1. InGaSb2 (space group P3m1): PET-OMat-S (machine-learned potential) GH 20.94 GPa, Hill Young's modulus EH 53.30 GPa, C11 68.30 GPa, C12 27.87 GPa, C13 19.27 GPa, C33 82.86 GPa
2. C1 N1 Nb1 Ti1 (space group P4/mmm): PBE average volume per atom 10.5 Å^3/atom
3. Mg3Cd2Zn3O8 (space group P3m1), +3% uniaxial strain along [1-100], other dimensions held: PBE+D3 calculated band gap 0.70 eV
4. ordered Ga0.75Al0.25As (space group Cm): PBEsol cell length a 13.21 angstrom, length of lattice vector b 8.020 angstrom, c-axis lattice parameter 9.585 angstrom, calculated density 4.836 g cm⁻³, mean nearest-neighbour distance 2.458 angstrom, conventional unit-cell parameter β 133.6 degrees
5. ordered Ge0.25Si0.75O2 (space group C2): PBEsol+D3(BJ) calculated Eg (direct) 4.881 eV
6. Na2Mg2SiSe (space group Pmm2): SevenNet-l3i5 (machine-learned potential) lowest optical-branch frequency at the BZ center (negative for an imaginary mode) -46.07 cm⁻¹
7. Cu2 In1 O4 Sc1 (space group P-3m1), -2% [1-100] uniaxial strain: HSE06 calculated Eg (direct) 2.895 eV
8. Co6 Mn1 Pt1 (space group P4/mmm), ε_biax = +0.75% in the (100) plane: PBE magnetic moment 1.32 μB/atom
9. Co4 Rh1 (space group R-3m), +1.5% [0001] uniaxial strain: PET-OMat-S (machine-learned potential) strain-induced change in total energy 2.621 meV per atom, σ (uniaxial, tension positive) 4.764 GPa
10. Co3 Cu3 Sn2 (space group R3m): RPBE magnetic moment 0.46 μB/atom
11. Ge2 O6 Sn1 (space group C222): rigid-ion Morse (force field) average volume per atom 19.2 Å^3/atom
12. ordered GeS0.5Se0.25Te0.25 (space group Pm), -1% [100] uniaxial strain: rev-vdW-DF2 average volume per atom 23.6 Å^3/atom
13. AuSn8Sb (space group C222), at 2 GPa: r2SCAN average volume per atom 26.6 Å^3/atom
14. ordered HgSe0.8Te0.2 (space group I-4m2), ε = +2% along [001], all other strain components zero: PBEsol lowest optical-branch frequency at the BZ center (negative for an imaginary mode) 17.48 cm⁻¹
15. Co1 Fe6 Pt5 (space group P4/mmm): EAM (force field) GH 42.90 GPa, Hill Young's modulus EH 119.6 GPa, C11 256.1 GPa, C12 175.7 GPa, C13 186.2 GPa, C33 179.7 GPa
16. ordered Ge0.125Si0.875 (space group R3m), under biaxial strain of -2.25% in the (0001) plane, other dimensions fixed: PBEsol (remark: doubtful: the gap is so narrow that the bands may be inverted) harmonic mean of the directional hole effective masses 0.208 m_e
17. HfO2 (space group P42/nmc): GW (G0W0 from PBE) calculated Eg (direct) 6.138 eV; vs experiment: HfO2 (monoclinic, P21/c): smallest direct gap 5.61 eV (powder, 300 K, diffuse reflectance)
18. Ca1 H4 Rb2 (space group I4/mmm): r2SCAN calculated band gap 3.78 eV
19. ordered Cd0.5Zn0.5SnO3 (space group R3), ε_biax = +0.5% in the (0001) plane: PBE average electron effective mass 0.16 m_e
20. B1 N2 Sb1 (space group C2/m), ε_biax = -1.2% in the (100) plane: rVV10 strain-induced change in total energy 4.815 meV per atom, average of the two in-plane principal stresses (tension taken as positive) -4.634 GPa
21. Hf1 O6 Si1 Sn1 (space group P2), +1.5% [010] uniaxial strain: PET-OMAD-S (machine-learned potential) average volume per atom 19.9 Å^3/atom
22. ordered GaP0.6As0.4 (space group I-4m2): PBE formation enthalpy -0.38 eV atom⁻¹
23. Mg5 Pb1 S3 Se3 (space group Cm): r2SCAN average volume per atom 26.1 Å^3/atom
24. silver tetraiodomercurate (space group I-4), ε_biax = +2.4% in the (001) plane: PBEsol (remark: without LO-TO splitting) highest-frequency Γ mode without LO–TO splitting 124 cm⁻¹
25. Hf1 Ir1 Si4 Ti2 (space group Pm): SCAN density of electronic states g(E) within roughly 0.2 eV on either side of the Fermi level 0.460 states/eV per atom
26. S4 Ta1 W1 (space group P-6m2): LDA formation enthalpy -1.11 eV atom⁻¹
27. L12 NbRu3, 7.5 GPa: optB88-vdW density of electronic states g(E) within roughly 0.2 eV on either side of the Fermi level 1.106 states/eV per atom, avg. Fermi velocity vF 4.966 10⁵ m/s, GH 139.0 GPa, Hill Young's modulus EH 361.7 GPa, C11 422.8 GPa, C12 242.3 GPa
28. ordered W0.5Mo0.5S2 (space group Pmma), 2 GPa: PBE+D3(BJ) cell length a 11.84 angstrom, length of lattice vector b 3.136 angstrom, c-axis lattice parameter 5.431 angstrom, calculated density 6.722 g cm⁻³, mean nearest-neighbour distance 2.396 angstrom
29. C2 N3 Zr5 (space group R-3m), ε_biax = +2.4% in the (0001) plane: PBEsol average volume per atom 12.6 Å^3/atom
30. ordered Rb0.5K0.5AlF4 (space group Cmmm): LDA (remark: doubtful) harmonic mean of the directional hole effective masses 2.951 m_e
31. Cs2Ag2SiGeO6 (space group C2): PBE calculated band gap 1.62 eV
32. In1 K1 S2 (space group R-3m): PBE0@PBE calculated band gap 3.36 eV